Crystal & Space group & Case & lab value & Method & Result \\
\hline
AgZr$_{6}$Sn & P$\bar{6}$m2 & - & - & MS-B86bl & mean atomic volume 21.8 A^3/atom \\
In$_{4}$Al$_{2}$NAs$_{5}$ & Pm & - & - & r²SCAN & volumetric mass density 5.186 g cm⁻³; mean distance to the closest neighbouring atom 2.400 Å; a 7.069 Å; unit-cell edge length b 4.082 Å; lattice parameter c 10.01 Å; β angle of the conventional unit cell 90.36 deg \\
ordered Cd$_{0.25}$Zn$_{0.75}$S & Amm2 & +0.8% biaxial strain in the (001) plane & Cd0.25Zn0.75S (alloy, P63mc): band gap = 3.2 eV (film, optical absorption) & HSE & computed smallest valence-to-conduction band gap at the same k-point 2.829 eV \\
CrTiAs$_{2}$ & P$\bar{3}$m1 & - & - & LDA & net magnetic moment μ 0.00 μB per atom \\